Computed values

Compound, Space group, System, Method, Remark, Highest phonon wavenumber at q = 0 (without LO–TO splitting) [1/cm], experimental value
tetragonal V4GaGe, No. 123, -, MACE-MPA-0 (machine-learned potential), without LO-TO splitting, 251, -
tetragonal TiSi (titanium monosilicide), No. 123, -, LDA, without LO-TO splitting, 371, -
monoclinic GeSe2O6, No. 14, "(100) biaxial strain, ε = -1%", r2SCAN, without LO-TO splitting, 854, -
tetragonal Mg3BN3 (magnesium boron nitride), No. 123, at 15 GPa, PBEsol, without LO-TO splitting, 1823, -
Cd4Zn3S7, R3m, -, r2SCAN, without LO-TO splitting, 338, -
trigonal In6N4PAs, No. 156, -, PET-OMAD-S (machine-learned potential), without LO-TO splitting, 533, -
B8 aluminum arsenide, -, "(0001) biaxial strain, ε = +2.4%", LDA, without LO-TO splitting, 408, "unstrained AlAs (zinc blende, F-43m): highest zone-centre phonon 363 cm⁻¹ (Raman)"
trigonal Cd4Zn4S5Se3, No. 156, -, r2SCAN, without LO-TO splitting, 334, -
trigonal CdTiSeO6, No. 149, -, LDA+U, without LO-TO splitting, 694, -
tetragonal Al8Si, No. 139, -, PBEsol, without LO-TO splitting, 293, -
Sr6SnSiNF, F-43m, -, HSE06, without LO-TO splitting, 395, -
beta-aluminum titanate, -, -, r2SCAN, without LO-TO splitting, 896, -
orthorhombic InScO3, No. 74, -, optB88-vdW, without LO-TO splitting, 663, -
orthorhombic Zr2TiPt3GeSi2, No. 44, -, PBEsol, without LO-TO splitting, 335, -
tetragonal CuGa3As2Te2, No. 115, -, SevenNet-l3i5 (machine-learned potential), without LO-TO splitting, 230, -
rhombohedral Cd4SSeTe2, No. 160, -, PET-OMat-S (machine-learned potential), without LO-TO splitting, 249, -
orthorhombic CoMo3, No. 71, -, HSE06, without LO-TO splitting, 263, -
tetragonal Rb2ZnO2, No. 139, -, PET-OMat-S (machine-learned potential), without LO-TO splitting, 726, -
monoclinic MgV2O6 (magnesium metavanadate), No. 12, -, r2SCAN, without LO-TO splitting, 1015, "highest zone-centre phonon 922 cm⁻¹ (monoclinic brannerite-type, powder, 300 K, Raman)"
rhombohedral InGa3AlN5, No. 160, "(0001) biaxial strain, ε = -1.6%", PBEsol, without LO-TO splitting, 777, -
orthorhombic Rh2Ni, No. 71, -, PBEsol, without LO-TO splitting, 235, -
hexagonal W2GaC, No. 194, -, PBEsol, without LO-TO splitting, 645, -
tetragonal ZrMo2N, No. 129, same cell size and shape as ZrNb2N, r2SCAN, without LO-TO splitting, 477, -
cubic CaMgAgY, No. 216, uniaxially strained by +2.4% along [110], PET-OMat-S (machine-learned potential), without LO-TO splitting, 220, -
Mg2Hg2S3Se, R3m, -1% biaxial strain in the (11-20) plane, PBEsol, without LO-TO splitting, 356, -
Sr6SeTe5, C2/m, -, PBEsol, without LO-TO splitting, 152, -
monoclinic Pb6SSe5, No. 12, "(100) biaxial strain, ε = -1%", GFN1-xTB (tight binding), without LO-TO splitting, 236, -
hexagonal Au5Si, No. 189, -, PET-OMat-S (machine-learned potential), without LO-TO splitting, 123, -
tetragonal ScBiO2I2, No. 99, same cell size and shape as YBiO2I2, HSE06+D3(BJ), without LO-TO splitting, 481, -
triclinic TeICl, No. 1, -, rVV10, without LO-TO splitting, 305, -
orthorhombic Zr4NiCu, No. 65, same cell size and shape as Zr4PdCu, MACE-MPA-0 (machine-learned potential), without LO-TO splitting, 191, -
tetragonal CaAgO2, No. 123, -, r2SCAN, without LO-TO splitting, 631, -